formula, space group, system, functional, result, measured
rock salt KBr, -, -, HSE06@PBE, computed E_gap 5.52 eV, band gap = 7.4 eV
Sn3GeTe4, "R3m, No. 160", -, PBEsol, volume 30.0 Å³ per atom, -
Al6GaAs5Sb2, "R3m, No. 160", -, revPBE+D3(BJ), E_form -0.25 eV per atom, -
Ni4PdFe3Mn2, "P4mm, No. 99", uniaxial strain ∥ [110]: +0.5%, PBE, volume 12.3 Å³ per atom, -
IrS2, "P4_2/mnm, No. 136", -, PBE, N(E) within ~0.2 eV of EF 0.984 states/eV per atom; ħω_p (directional average) 3.709 eV; intraband plasma frequency ωp (E ∥ ab) 3.729 eV; Drude plasma energy ħω_p along the c axis 3.667 eV; orientationally averaged ρλ figure of merit 10.86 10⁻¹⁶ Ω m²; in-plane ρλ product 11.40 10⁻¹⁶ Ω m², -
ZnAg2GeS4, "I-42m, No. 121", -, SevenNet-0 (machine-learned potential), bulk elastic modulus 53 GPa, -
Pd2HfTe4Se2, "P3m1, No. 156", +1.6% (0001) biaxial strain, LDA (VWN), computed E_gap 0.00 eV, -
Cd2STe, R3m, -, r²SCAN, polycrystalline shear modulus in the Voigt-Reuss-Hill approximation 15.26 GPa; VRH Young's modulus 40.95 GPa; elastic constant C11 65.82 GPa; elastic constant C12 29.25 GPa; elastic constant C13 29.61 GPa, -
MgHf, "Cmcm, No. 63", -, PET-OMAD-S (machine-learned potential), volume 21.5 Å³ per atom, -
CuO2, "Fd-3m, No. 227", -1% (001) biaxial strain, PBE, volume 11.9 Å³ per atom, unstrained CuO2 (Fmmm): volume = 18.93 Å³/atom (diffraction)
ReMo3S8, "P-6m2, No. 187", -, r²SCAN, N(E) within ~0.4 eV of EF 0.245 states/eV per atom, -
CrBr3, R-3, -, rVV10, minimum optical phonon frequency ω_min at the Γ point (imaginary modes negative) 70.32 cm^-1, -
MoWZrC2, "R3m, No. 160", -, PET-OMat-S (machine-learned potential), bulk elastic modulus 219 GPa, -
2H-SnS2, "P-3m1, No. 164", -, PET-OMat-S+D3(BJ) (machine-learned potential), volume 22.6 Å³ per atom, -
Ru2SrBaO6, "Imm2, No. 44", +0.5% (001) biaxial strain, SevenNet-0 (machine-learned potential), energy relative to the unstrained structure 0.431 meV atom⁻¹; average in-plane stress (σxx + σyy)/2 (tensile > 0) 1.040 GPa, -
fcc Ir, "Fm-3m, No. 225", -, GFN1-xTB (tight binding), bulk elastic modulus 211 GPa, bulk modulus = 355 GPa (fcc)
InBNP, "P-6m2, No. 187", -, PBE+D3(BJ), minimum optical phonon frequency ω_min at the Γ point (imaginary modes negative) -140.4 cm^-1, -
Ca2OF2, "Cmmm, No. 65", at the lattice parameters of Sr2OF2, r²SCAN, electron effective mass 0.56 m_0, -
GaInSe2, "P3m1, No. 156", uniaxial strain ∥ [11-20]: -1.5%, rev-vdW-DF2, unit cell dimension a 3.915 angstrom; lattice constant c 32.94 angstrom; ρ 5.255 g/cm^3; average nearest-neighbour interatomic distance 2.568 angstrom; smallest first-neighbour distance of indium 2.631 angstrom; longest center-to-vertex distance in the In coordination polyhedron 2.795 angstrom, -
Zn2RbBO3F2, "R32, No. 155", -, r²SCAN, electron effective mass 0.53 m_0, -
Mn3ZnMgLiO8, "R3m, No. 160", -2.25% biaxial (0001) strain at constant perpendicular cell length, PBEsol, average nearest-neighbour interatomic distance 1.892 angstrom; smallest first-neighbour distance of magnesium 2.005 angstrom; longest center-to-vertex distance in the Mg coordination polyhedron 2.014 angstrom, -
Al2CoTi, "R-3m, No. 166", -, PBE, E_form -0.18 eV per atom, -
NaGeI3, "P2_1/m, No. 11", -, LDA, electron effective mass 0.43 m_0, -
RuSi, P213, on the lattice of FeSi, PBEsol, computed minimum direct band gap 0.271 eV, -
Ir3Ni5Ge2Si6, Pm, -1% biaxial strain in the (001) plane, PET-OMat-S (machine-learned potential), volume 13.5 Å³ per atom, -
NiPdK3O4, "Cmcm, No. 63", -, PBE+U, E_form -1.34 eV per atom, -
MnNi, "R-3m, No. 166", -, WC, computed E_gap 0.00 eV, "MnNi (L1_0, P4/mmm): band gap = 0 eV (a metal, no gap)"
Na2LiAlH6, Fm-3m, -, PBE, average high-frequency dielectric constant 3.638; mean long-wavelength refractive index 1.907; linear birefringence (e-ray index minus o-ray index) 0.000, -
Sn2Au3Pd3, "Pmm2, No. 25", at 4 GPa, PET-OMat-S (machine-learned potential), volume 17.3 Å³ per atom, -
ZrHfSe2Te2, "P2/m, No. 10", "uniaxial strain ∥ [001]: +2.4%, transverse dimensions constant", rVV10, N(E) within ~0.2 eV of EF 0.156 states/eV per atom; energy relative to the unstrained structure 4.280 meV atom⁻¹; uniaxial stress (tension positive) 1.991 GPa, -
Cr2FeS2Se2, "C2/m, No. 12", -, revPBE, net spin moment 0.29 μB per atom, -
NiCo2FeB2, "Cm, No. 8", -, PBEsol, ρ 8.287 g/cm^3; average nearest-neighbour interatomic distance 2.102 angstrom; unit cell dimension a 6.928 angstrom; unit-cell edge length b 4.173 angstrom; lattice constant c 4.938 angstrom; β (conventional cell) 134.5 deg, -